tetragonal PbTiO3 (P4mm), +2.4% biaxial strain in the (100) plane / DFT (PBEsol) / lowest zone-center optical phonon frequency (negative if imaginary): 83.20 cm-1 / direction-averaged optical dielectric constant: 6.917 / long-wavelength refractive index n$_{∞}$ averaged over polarisation directions: 2.630; vs measured: unstrained PbTiO3 (P4mm): electronic permittivity 7 (300 K); unstrained PbTiO3 (tetragonal, P4mm): refractive index 2.75 (at 589 nm)
tetragonal cadmium tin oxide (CdSnO$_{2}$) (#129) / rVV10 / conduction-band effective mass: 0.56 m_e
tetragonal ordered Hf$_{0.5}$Ti$_{0.5}$RuO$_{4}$ (#99) / DFT (PBEsol) / crystallographic density D$_{x}$: 8.131 g/cc / mean distance to the closest neighbouring atom: 2.087 angstrom / cell length a: 3.427 angstrom / length of lattice vector c: 9.675 angstrom / average nearest-neighbor distance at the 4-coordinate Ru site: 2.082 angstrom
monoclinic Pt-Hg-Mg compound Pt$_{3}$Hg$_{3}$Mg$_{2}$ (#6) / DFT (PBE) / V/N: 19.4 Å³/atom
tetragonal lead zirconium titanium oxide (Pb$_{3}$ZrTi$_{2}$O$_{9}$) (#99), (001) in-plane biaxial strain of -1% / SevenNet-l3i5 (machine-learned potential) (remark: doubtful: it relaxed to a cell whose proportions differ from the given one's by over 8%) / E$_{strained}$ − E$_{unstrained}$: 1.009 meV/atom / average in-plane normal stress (+ tensile, − compressive): -1.111 GPa
Al2PAs (P3m1) / DFT (PBE) / direction-averaged hole mass m$_{h}$ (harmonic mean): 0.356 m_e
vacancy-ordered double perovskite cesium hexachlorostannate (#225), (001) biaxial strain, ε$_{∥}$ = +2%, ε$_{⊥}$ = 0 / PBE0@PBE / calculated E$_{gap}$: 4.76 eV; vs measured: unstrained Cs2SnCl6 (Fm-3m): optical gap 4.89 eV (powder, diffuse reflectance)
cubic lanthanum bismuth aluminum oxide (LaBiAl$_{2}$O$_{6}$) (#225) / TPSS / calculated E$_{gap}$: 2.34 eV
RbGeBrI2 (Cm), +2.4% uniaxial strain along [001] / PET-OMat-S (machine-learned potential) / lowest zone-center optical phonon frequency (negative if imaginary): 10.17 cm-1
La2Mn2O3Se2 (I4/mmm), spins alternating (101) planes / DFT (PBE) / crystallographic density D$_{x}$: 6.058 g/cc / mean distance to the closest neighbouring atom: 2.367 angstrom
rhombohedral yttrium orthoaluminate (#148), (0001) biaxial strain, ε$_{∥}$ = +1.5%, ε$_{⊥}$ = 0 / vdW-DF-cx (remark: doubtful: it includes the strain energy of another functional's geometry) / E$_{strained}$ − E$_{unstrained}$: 0.143 meV/atom
wurtzite AlSb (P63mc), at 0.5 GPa / DFT (PBE) / lowest zone-center optical phonon frequency (negative if imaginary): 46.47 cm-1
SrZn2Sb2 (P-3m1), at 6 GPa / DFT (PBE) (remark: doubtful) / DOS near E$_{F}$ (about ±0.2 eV): 0.044 states/eV per atom
ordered ReS0.75Te1.25 (P3m1) / rVV10 (remark: without LO-TO splitting) / highest optical phonon frequency at Γ: 349 cm-1
trigonal lanthanum lutetium oxide (#156) / HSE06@PBE / calculated E$_{gap}$: 6.03 eV; vs measured: LaLuO3 (perovskite, Pnma): optical gap 5.6 eV
rhombohedral Al$_{2}$NP (#160), +1% axial strain along [11$\bar{2}$0] at fixed cross-section / PBE+D3 / E$_{strained}$ − E$_{unstrained}$: 0.872 meV/atom / applied uniaxial stress (σ > 0 for tension): 1.899 GPa
monoclinic Rh-Pt-Pd-Au compound RhPt$_{2}$Pd$_{2}$Au$_{3}$ (#10), (001) in-plane biaxial strain of -3% / TPSS / spin polarisation of the electronic states near the Fermi level: -1.85 %
Mn3HgS3Se (Pm) / DFT (PBEsol) / crystallographic density D$_{x}$: 4.885 g/cc / mean distance to the closest neighbouring atom: 2.433 angstrom / cell length a: 6.550 angstrom / cell parameter along the b axis: 4.033 angstrom / length of lattice vector c: 6.957 angstrom / ∠(a, c) of the conventional cell: 90.12 °
monoclinic titanium niobium tantalum carbide (Ti$_{2}$NbTa$_{2}$C$_{5}$) (#12) / DFT (PBE) / shortest bond length from C to its first coordination sphere: 2.166 angstrom / maximum first-shell bond length around carbon: 2.272 angstrom
orthorhombic CGeSn$_{4}$ (#44) / r2SCAN+D3(BJ) (remark: doubtful: it includes the strain energy of another functional's geometry) / formation energy: 0.52 eV per atom
trigonal ordered InP$_{0.5}$Sb$_{0.5}$ (#156), +1.5% uniaxial strain parallel to [0001] / DFT (PBE) / cell length a: 4.426 angstrom / length of lattice vector c: 7.438 angstrom / crystallographic density D$_{x}$: 5.030 g/cc / mean distance to the closest neighbouring atom: 2.672 angstrom / shortest bond length from Sb to its first coordination sphere: 2.802 angstrom / maximum first-shell bond length around antimony: 2.898 angstrom
wurtzite beryllium telluride (#186), (0001) in-plane biaxial strain of -0.75% / GW (G₀W₀@PBEsol) / calculated minimum direct energy gap: 3.851 eV; vs measured: unstrained BeTe (F-43m): smallest direct gap 4.2 eV
ZrC (F-43m), on the lattice of SnC / PET-OMAD-S (machine-learned potential) / B$_{0}$: 153 GPa; vs measured: unstrained ZrC (cubic, Fm-3m): bulk modulus 223 GPa (polycrystal, 293 K)
cubic ordered TlCl$_{0.5}$Br$_{0.5}$ (#227) / DFT (PBEsol) / conduction-band effective mass: 0.30 m_e